{"compound": "MnLiCl3", "space_group": "R3c", "method": "r²SCAN+U", "largest site-resolved magnetic moment [μ_B]": 4.48, "μ_0M [T]": 0.00, "lowest energy among non-FM spin configurations, referenced to FM [meV per magnetic atom]": -25}
{"compound": "V2CsHS2", "space_group": "Cmcm", "method": "r²SCAN+rVV10", "largest site-resolved magnetic moment [μ_B]": 1.71, "μ_0M [T]": 0.00, "lowest energy among non-FM spin configurations, referenced to FM [meV per magnetic atom]": -136}
{"compound": "Ir6Mn6Ta", "space_group": "I4/mmm", "method": "r2SCAN", "largest site-resolved magnetic moment [μ_B]": 3.67, "μ_0M [T]": 0.00, "spin polarization ratio at the Fermi energy (absolute value) [%]": 0.0, "lowest energy among non-FM spin configurations, referenced to FM [meV per magnetic atom]": -194}
{"compound": "MoScTl2F6", "space_group": "Fm-3m", "method": "r²SCAN+U", "remark": "the magnetic order is undecided", "largest site-resolved magnetic moment [μ_B]": 3.35, "μ_0M [T]": 0.00, "lowest energy among non-FM spin configurations, referenced to FM [meV per magnetic atom]": 0.0}
{"compound": "Cs2MoF6", "space_group": "I4/mmm", "method": "r²SCAN+U", "largest site-resolved magnetic moment [μ_B]": 1.09, "μ_0M [T]": 0.12, "lowest energy among non-FM spin configurations, referenced to FM [meV per magnetic atom]": 0.0}
{"compound": "MnV2O5", "space_group": "P-1", "method": "PBE+U", "remark": "the magnetic order is undecided", "largest site-resolved magnetic moment [μ_B]": 4.08, "μ_0M [T]": 0.80, "lowest energy among non-FM spin configurations, referenced to FM [meV per magnetic atom]": 1}
{"compound": "VW3O6", "space_group": "Pc", "method": "r²SCAN+U", "largest site-resolved magnetic moment [μ_B]": 1.63, "μ_0M [T]": 0.00, "lowest energy among non-FM spin configurations, referenced to FM [meV per magnetic atom]": -269}
{"compound": "V2OBr2", "space_group": "P-3m1", "method": "r²SCAN+rVV10", "largest site-resolved magnetic moment [μ_B]": 2.09, "μ_0M [T]": 0.00, "lowest energy among non-FM spin configurations, referenced to FM [meV per magnetic atom]": -353}
{"compound": "Mn2ThP2", "space_group": "P21/m", "method": "r2SCAN", "largest site-resolved magnetic moment [μ_B]": 3.28, "μ_0M [T]": 0.00, "spin polarization ratio at the Fermi energy (absolute value) [%]": 0.0, "lowest energy among non-FM spin configurations, referenced to FM [meV per magnetic atom]": -118.5}
{"compound": "Fe2AcP2", "space_group": "I4/mmm", "method": "r2SCAN", "largest site-resolved magnetic moment [μ_B]": 2.41, "μ_0M [T]": 0.00, "spin polarization ratio at the Fermi energy (absolute value) [%]": 0.0, "lowest energy among non-FM spin configurations, referenced to FM [meV per magnetic atom]": -153}
{"compound": "Re2CoBa4O12", "space_group": "R-3m", "method": "r²SCAN+U", "remark": "the magnetic order is undecided", "largest site-resolved magnetic moment [μ_B]": 2.65, "μ_0M [T]": 0.13, "lowest energy among non-FM spin configurations, referenced to FM [meV per magnetic atom]": 0.0, "experimental value": "saturation moment per atom 0.08421 μB (powder, 1.8 K, SQUID saturation magnetization)"}
{"compound": "norbergite-type Fe3BO6", "method": "r²SCAN+U", "largest site-resolved magnetic moment [μ_B]": 3.89, "μ_0M [T]": 0.00, "lowest energy among non-FM spin configurations, referenced to FM [meV per magnetic atom]": -199}
{"compound": "FeMoS3O12", "space_group": "R-3", "method": "r2SCAN", "largest site-resolved magnetic moment [μ_B]": 3.93, "μ_0M [T]": 0.10, "lowest energy among non-FM spin configurations, referenced to FM [meV per magnetic atom]": -72}
{"compound": "isoferroplatinum (Pt3Fe)", "method": "PBE", "largest site-resolved magnetic moment [μ_B]": 3.32, "μ_0M [T]": 0.00, "spin polarization ratio at the Fermi energy (absolute value) [%]": 0.0, "lowest energy among non-FM spin configurations, referenced to FM [meV per magnetic atom]": -76, "experimental value": "ordered moment 3.3 μB (Cu3Au type, for Fe, 0 K, saturation moment); Pt3Fe (disordered, Fm-3m): saturation moment per atom 1 μB (disordered by plastic deformation, 24.9 at.% Fe)"}
{"compound": "Rh3CeSi2", "space_group": "Imma", "method": "r2SCAN", "remark": "the magnetic order is undecided", "largest site-resolved magnetic moment [μ_B]": 0.92, "μ_0M [T]": 0.11, "spin polarization ratio at the Fermi energy (absolute value) [%]": 69, "lowest energy among non-FM spin configurations, referenced to FM [meV per magnetic atom]": 3, "experimental value": "ordered moment 1.23 μB (orthorhombic, pseudo-hexagonal, single crystal, for Ce, single-crystal neutron diffraction in field)"}
{"compound": "Ti2EuKO6", "space_group": "Cm", "method": "r2SCAN", "largest site-resolved magnetic moment [μ_B]": 6.06, "μ_0M [T]": 0.59, "lowest energy among non-FM spin configurations, referenced to FM [meV per magnetic atom]": 5}
{"compound": "EuAlSi", "space_group": "P-6m2", "method": "r2SCAN", "largest site-resolved magnetic moment [μ_B]": 6.82, "μ_0M [T]": 0.00, "spin polarization ratio at the Fermi energy (absolute value) [%]": 0.0, "lowest energy among non-FM spin configurations, referenced to FM [meV per magnetic atom]": -9}
{"compound": "OsCo11Ce", "space_group": "Imm2", "method": "PBE", "largest site-resolved magnetic moment [μ_B]": 1.75, "μ_0M [T]": 1.20, "spin polarization ratio at the Fermi energy (absolute value) [%]": 66}
{"compound": "CrMnAsO6", "space_group": "P-421m", "method": "PBE+U", "largest site-resolved magnetic moment [μ_B]": 3.11, "μ_0M [T]": 0.78, "spin polarization ratio at the Fermi energy (absolute value) [%]": 100, "lowest energy among non-FM spin configurations, referenced to FM [meV per magnetic atom]": 25}
{"compound": "Np2Ir3Sn", "space_group": "P63/mmc", "method": "r2SCAN", "largest site-resolved magnetic moment [μ_B]": 3.51, "μ_0M [T]": 0.00, "spin polarization ratio at the Fermi energy (absolute value) [%]": 0.0, "lowest energy among non-FM spin configurations, referenced to FM [meV per magnetic atom]": -22}
{"compound": "Mn2O(SO4)", "space_group": "I41/amd", "method": "r²SCAN+U+rVV10", "largest site-resolved magnetic moment [μ_B]": 4.13, "μ_0M [T]": 0.00, "lowest energy among non-FM spin configurations, referenced to FM [meV per magnetic atom]": -67}
{"compound": "LiNiO2", "space_group": "C2/m", "method": "r2SCAN", "remark": "the magnetic order is undecided", "largest site-resolved magnetic moment [μ_B]": 0.82, "μ_0M [T]": 0.35, "lowest energy among non-FM spin configurations, referenced to FM [meV per magnetic atom]": 1}
{"compound": "FeAl2O4", "space_group": "I41/amd", "method": "r²SCAN+U", "largest site-resolved magnetic moment [μ_B]": 3.32, "μ_0M [T]": 0.00, "lowest energy among non-FM spin configurations, referenced to FM [meV per magnetic atom]": -15}
{"compound": "CoFe3Se4", "space_group": "P-42m", "method": "r2SCAN", "largest site-resolved magnetic moment [μ_B]": 3.12, "μ_0M [T]": 0.07}